DFT results

compound	symmetry	system	theory	remark	result	expt.
ZnCdS2	P-4m2	-1.5% uniaxial strain along [100]	Stillinger-Weber (force field)	-	lowest zone-center optical phonon frequency (negative if imaginary) 131.5 cm-1	-
ferroelectric LiNbO3	R3c	-1.5% biaxial strain in the (10-10) plane, other dimensions held	GGA-PBEsol	-	static ε_r 37.6	unstrained LiNbO3 (R3c): static permittivity 28 (single crystal, along polar axis)
α-Si3N4	P31c	+1% biaxial strain in the (11-20) plane, other dimensions held	GFN1-xTB (tight binding)	-	calculated band gap 4.72 eV	unstrained Si3N4 (P31c): optical gap 5.6 eV (powder, diffuse reflectance edge)
Ga3In2As5	R3m	-	optB88-vdW	doubtful: it includes the strain energy of another functional's geometry	enthalpy of formation -0.24 eV per atom	-